DFT results

When BaV₄O₉ in P4/n, no. 85 is calculated with r²SCAN+U, the shear modulus of elasticity is 33 GPa and the E is 81 GPa.
When Cs2HgSnSe4 in I-42m is calculated with r2SCAN, the calculated VBM–CBM gap is 1.93 eV.
We ran r²SCAN+rVV10 on Pr4AsS3 in Pm-3m (remark: 4f moments left out) and found that its magnetic moment is 0.00 μB per atom.
We ran r²SCAN+rVV10 on In2GaS in R-3m and found that its cell volume per atom is 22.3 Å³ per atom.
When Fe5Co6Al in Immm is calculated with r2SCAN, the formation energy from the elements is -0.28 eV atom⁻¹.
When Cd2Zn2TeSe3 in C2 is calculated with GW (G₀W₀@HSE06), the calculated VBM–CBM gap is 2.25 eV.
We ran r2SCAN on V₂Ru₃In in P4/mmm, no. 123 and found that its theoretical density is 9.95 g/cm^3, its ΔE vs. competing phases is -11 meV per atom, its crystal binding energy relative to isolated atoms is 5.41 eV atom⁻¹ and its density of states at the Fermi level is 0.76 per eV per atom.
Experimentally, SrSe (Fm-3m) has a cohesive energy of 191 kcal/mol (298 K). We ran AFQMC on cohesion (with the RPA's size correction) on NaCl-type strontium monoselenide and found that its AFQMC cohesive energy is 4.515 eV atom⁻¹ and its correlation share of E_coh is 27 %.
We ran the RPA on formation and cohesion (on r²SCAN's orbitals) on Ir₃Si₂ in P3̄m1, no. 164 and found that its RPA atomization energy per atom is 6.71 eV atom⁻¹ and its energy of formation from the elements within the RPA is -0.58 eV atom⁻¹.
When AgZnAl in P3m1, no. 156 is calculated with the RPA on formation and cohesion (on r²SCAN's orbitals), the RPA atomization energy per atom is 2.38 eV atom⁻¹ and the energy of formation from the elements within the RPA is -0.02 eV atom⁻¹.
We ran r²SCAN+rVV10 on LaCd3As3 in Ama2 and found that its calculated VBM–CBM gap is 0.82 eV.
Experimentally, Co2MnSi (Fm-3m) has a volume of 11.09 Å³/atom (diffraction). When Co₂MnSi in Imm2, no. 44 is calculated with r2SCAN, the cell volume per atom is 11.3 Å³ per atom.
When Mg₈PdPt₂ in Immm, no. 71 is calculated with r2SCAN, the magnetic moment is 0.00 μB per atom.
We ran r²SCAN+U on K₂CoPt₂S₄ in C2/m, no. 12 and found that its calculated E_g^dir is 1.19 eV.
When tetragonal double perovskite Sr₂GaSbO₆ is calculated with r2SCAN, the magnetic moment is 0.00 μB per atom.
When Heusler Fe₂TiGa is calculated with r²SCAN+DMFT at 600 K with a fixed double counting, paramagnetic, the energy gap from paramagnetic DMFT is 0.0 eV, the largest instantaneous local magnetic moment along one axis from DMFT is 1.78 μ_B and the largest persistent on-site moment along one axis in the paramagnetic DMFT solution is 0.45 μ_B.
When Zr₄CuGe in I422, no. 97 is calculated with r2SCAN (remark: the crystal is unstable), the exothermicity of the H₂ uptake reaction is 1.97 eV per molecule.
We ran revTPSS on YNi6Zn6 in Immm and found that its magnetic moment is 0.00 μB per atom.
We ran r2SCAN on the (100) surface of LiLa2NbO6 in P21/c and found that its surface energy γ is 0.94 J m-2.
We ran r2SCAN on ordered Hf₀.₂₅Ti₀.₇₅N in R3̄m, no. 166 and found that its theoretical density is 7.82 g/cm^3, its ΔE vs. competing phases is 34 meV per atom, its crystal binding energy relative to isolated atoms is 6.85 eV atom⁻¹ and its density of states at the Fermi level is 0.39 per eV per atom.
As measured, BP (F-43m) has a volume of 11.68 Å³/atom (diffraction). When BP in Fm-3m is calculated with r2SCAN, the cell volume per atom is 10.1 Å³ per atom.
When LiCu2Sn in P63/mmc is calculated with r2SCAN, the theoretical density is 6.98 g/cm^3, the ΔE vs. competing phases is 14 meV per atom, the crystal binding energy relative to isolated atoms is 3.33 eV atom⁻¹ and the density of states at the Fermi level is 0.21 per eV per atom.
We ran r2SCAN on the (01-12) surface of B6As in R-3m and found that its surface energy γ is 2.36 J m-2.
When Mn2FeCr3O8 in R-3m is calculated with the RPA on the spins' coupling (on r²SCAN+U's orbitals), the E_AFM − E_FM (RPA) is -62 meV per magnetic atom.